| compound | space group | functional | computed band gap [eV] | measured |
|---|---|---|---|---|
| CdF2 | P42/mnm | r²SCAN | 3.6 | CdF2 (Fm-3m): band gap = 8.0 eV (approximate value) |
| TlTe | R3m | r²SCAN+rVV10 | 0.0 | - |
| KInAl2Se4 | I422 | r²SCAN+rVV10 | 2.5 | - |
| La2InSe4Cl | Pmc21 | HSE | 1.5 | - |
| Ga2HfSe4 | P-3m1 | HSE | 1.1 | - |
| ZnInAlTe4 | I-4 | HSEsol | 1.9 | - |
| SrPb2(PF6)F5 | P1 | HSE | 6.0 | - |
| Ca4MgO5 | R-3m | HSE | 5.5 | - |
| frankdicksonite (BaF2) | - | HSE | 8.7 | band gap = 10.5 eV |
| Ni-lizardite (Ni3Si2O5(OH)4) | - | r²SCAN+rVV10 | 2.8 | - |
| TlI | I4/m | HSE | 2.3 | TlI (Cmcm): band gap = 2.79 eV |
| MgInAlTe4 | I-4 | HSE | 1.8 | - |
| CsGaO2 | I-42d | HSE | 5.0 | - |
| FeTiO3(OH) | Pc | r²SCAN+U | 2.6 | - |
| CsKAu2Cl6 | I-4m2 | HSE | 0.8 | - |
| KSrTaO4 | Cmcm | HSE | 4.3 | - |
| Rb2PdAu2(CN)4 | P-1 | r²SCANh | 3.0 | - |
| YCr2Si2 | I4/mmm | r²SCAN+rVV10 | 0.0 | - |
| MnSe | P4/nmm | HSE | 2.6 | MnSe (NaCl type, Fm-3m): band gap = 2.5 eV |
| Al(CO3)(OH) | Cc | HSE | 7.3 | - |
| Ba2AcBiO6 | Pc | HSE | 3.6 | - |
| Nb2SeI6 | Cc | r²SCAN+rVV10 | 0.6 | - |
| Rb2KAu3P2 | R-3m | HSE | 1.8 | - |
| OH2SeCl2 | P1 | r²SCAN+D4 | 1.2 | - |
| PbGeO3 | R-3 | r²SCAN | 3.6 | PbGeO3 (phase not stated): optical gap = 3.94 eV (powder, nanostructure, flower-like microstructures of nanorods 100-300 nm wide, optical absorption edge) |
| LaSiP3 | P21 | r²SCAN | 0.7 | - |
| Be3CO2N2 | P-4m2 | GGA-PBE | 3.0 | - |
| AcO(N3) | I4/mmm | r²SCANh | 3.5 | - |
| Hf3Te2S2Br4 | C2/m | HSE | 0.6 | - |
| RbLu2ScO5 | P-6m2 | HSE | 4.7 | - |
| tau-Ta2Co21B6 | - | r²SCAN | 0.0 | - |
| TlCuSe | P4/nmm | HSE | 0.5 | TlCuSe (P4/nmm): band gap = 0.56 eV (polycrystal, doped, Arrhenius fit of Hall carrier density) |